Simulation summary

With TM, we obtain for tetragonal Y₂W (I4/mmm) (at 4 GPa) a calculated band gap of 0.0 eV.

Calculations on FeCo2PtNi4 (Pmmm) with HSE06 hybrid DFT yield a calculated band gap of 0.0 eV.

As measured, CuCNS (R3m) has an optical gap of 3.6 eV (β, p-type, absorption edge at 345 nm, diffuse reflectance). Calculations on 3R β-CuCNS with r2SCANh yield a calculated band gap of 3.3 eV.

With HSE06 hybrid DFT, we obtain for tetragonal LaMnPtGe₂ (I-4m2) a calculated band gap of 0.0 eV.

With GAM, we obtain for rhombohedral In₂Ga₃As₂Sb₃ (R3m) (+1.6% biaxial strain in the (0001) plane, other dimensions held) a calculated band gap of 0.0 eV.

With DFT (PBEsol), we obtain for orthorhombic CsPbBr3 (Pnma) (-2.4% uniaxial strain along [010], other dimensions held) a calculated band gap of 2.8 eV.

Calculations on orthorhombic InBiTe (Pnma) with vdW-DF-cx yield a calculated band gap of 0.3 eV.

In experiments on H4MnAs3NS6 (R3), the band gap is 2.08 eV (optical absorption edge). Calculations on H4MnAs3NS6 (R3) with HSE06 hybrid DFT yield a calculated band gap of 3.0 eV.

Calculations on trigonal Hf₆PbAs₂ (P3) (on the lattice of Hf6GeAs2) with HSE06 hybrid DFT yield a calculated band gap of 0.0 eV.

Calculations on high-temperature CuCN (on the lattice of AgCN) with DD-PBE0 yield a calculated band gap of 5.0 eV.

With rev-vdW-DF2, we obtain for YRu4Si6 (I-42m) a calculated band gap of 0.0 eV.

In experiments on Ca3GeO (Imma), the optical gap is 0.8 eV (from a Tauc plot for a direct gap, at room temperature, by diffuse reflectance, on a pressed powder). With B3LYP, we obtain for cubic antiperovskite Ca₃GeO (Pm-3m) (at 4 GPa) a calculated band gap of 0.9 eV.

With r2SCAN meta-GGA, we obtain for monoclinic In₂AlN₃ (Cm) a calculated band gap of 1.0 eV.

With PBEsol+DMFT, we obtain for Y₂Ru₂O₇ pyrochlore (-1% biaxial strain in the (001) plane) a calculated band gap of 0.0 eV.

Calculations on monoclinic Cs₂SiS₃ (C2/m) with HSE12s yield a calculated band gap of 4.1 eV.

Calculations on SrPd2AsP3 (Imm2) (+1.6% biaxial strain in the (010) plane) with r2SCAN+SOC yield a calculated band gap of 0.0 eV.